Pd8SbP2 (C2/m, monoclinic), -0.75% (100) biaxial strain; r²SCAN; volume per atom: 15.3 Å3/atom
Nb2CS2 (R-3m, rhombohedral); vdW-DF2; DOS within ~0.2 eV of EF: 0.338 states/eV per atom
C6H18AlCl3N2 (Pnma); rVV10; me*: 1.31 m_0
RbNiO6I (P312, trigonal), with the lattice vectors of KNiO6I; PET-OMAD-S (machine-learned potential); bulk elastic modulus: 74 GPa
copper; r²SCAN; bulk elastic modulus: 163 GPa; vs expt.: bulk modulus = 137 GPa (fcc, 298 K)
L21 TiCo2Ge; r²SCAN+rVV10; magnetic moment: 0.50 μB per atom; vs expt.: saturation moment per atom = 0.4975 μB (polycrystal, 2 K, SQUID-VSM saturation magnetization)
Cd4SeSTe2 (Aem2); DD-RSH-CAM; calculated minimum direct band gap: 1.575 eV
ordered NiSe1.5S0.5 (C2/m, monoclinic); r²SCAN-L; DOS within ~0.4 eV of EF: 0.469 states/eV per atom